crystal & space group & case & theory & remark & result & lab value \\
\hline
orthorhombic Ti$_{2}$NbVSi$_{8}$ & C222 & - & r2SCAN & - & lattice parameter a 8.199 angstrom; lattice parameter b 8.500 angstrom; length of lattice vector c 4.735 angstrom; ρ$_{calc}$ 4.673 g/cm3; mean nearest-neighbour distance 2.505 angstrom & - \\
V4FeS8 & F-43m & - & r2SCAN & doubtful & DOS within ~0.4 eV of E$_{F}$ 0.574 states/eV per atom & - \\
delta-WN & P-6m2 & - & MACE-MPA-0 (machine-learned potential) & - & C$_{44}$ 190.2 GPa; ν (Hill average) 0.312; aggregate compressional wave velocity V$_{P}$ 6.864 km/s; polycrystalline shear wave velocity 3.585 km/s; Debye temperature from elastic constants 557.3 K & - \\
monoclinic In$_{2}$GaAl$_{3}$N$_{6}$ & Cm & +1.5% biaxial strain in the (001) plane & PBE+D3 & doubtful & reciprocal of the direction-averaged inverse hole effective mass 0.571 m_e & - \\
trigonal WTaSe$_{2}$Te$_{2}$ & P3m1 & at 2 GPa & rev-vdW-DF2 & - & volume per atom 23 A^3/atom & - \\
monoclinic ordered Ge$_{1.5}$Si$_{1.5}$N$_{4}$ & Pm & +1.6% biaxial strain in the (010) plane, other dimensions held & PBEsol & doubtful & reciprocal of the direction-averaged inverse hole effective mass 7.274 m_e & - \\
cubic LaZn & Pm$\bar{3}$m & - & PBEsol & - & volume per atom 25 A^3/atom & volume 26.37 Å³/atom (diffraction) \\
tetragonal Ba$_{2}$ScNbO$_{6}$ & P4/mmm & - & PBE & - & enthalpy of formation -3.1 eV per atom & - \\
trigonal WSSe & P$\bar{3}$m1 & +1% biaxial strain in the (0001) plane & optB88-vdW & - & calculated energy gap 0.2 eV & WSSe (P3m1): optical gap 1.84 eV (film, 1 layer, photoluminescence band centre) \\
tetragonal copper monoiodide & P4/nmm & +1% uniaxial strain along [110] & LDA & - & frequency of the lowest Γ-point optical mode (negative values denote imaginary frequencies) 36.41 cm⁻¹ & - \\
tetragonal Ga$_{2}$AlP$_{3}$ & I$\bar{4}$m2 & on the lattice of Ga2AlAs3 & HSE06@PBE & - & calculated energy gap 2.0 eV & - \\
anatase-type zirconium(IV) oxide & - & +3% uniaxial strain along [001] & r2SCAN & - & volume per atom 15 A^3/atom & unstrained ZrO2 (P21/c): volume 11.73 Å³/atom (298 K, diffraction) \\
monoclinic ordered InP$_{0.5}$As$_{0.5}$ & Pm & -0.5% biaxial strain in the (001) plane & PBEsol & - & lattice parameter a 7.290 angstrom; lattice parameter b 4.209 angstrom; length of lattice vector c 10.40 angstrom; ρ$_{calc}$ 5.238 g/cm3; mean nearest-neighbour distance 2.569 angstrom; shortest In–X distance (X in the first shell) 2.546 angstrom & - \\
tetragonal SnSi$_{11}$ & P$\bar{4}$m2 & +1% biaxial strain in the (001) plane & PBEsol & - & volume per atom 21 A^3/atom & - \\
trigonal AlBN$_{2}$ & P3m1 & -1.5% biaxial strain in the (0001) plane & PBEsol & without LO-TO splitting & top zone-centre optical mode 1024 cm⁻¹ & - \\
WMo3S8 & P63/mmc & - & rev-vdW-DF2 & - & conduction-band effective mass 0.92 m_e & - \\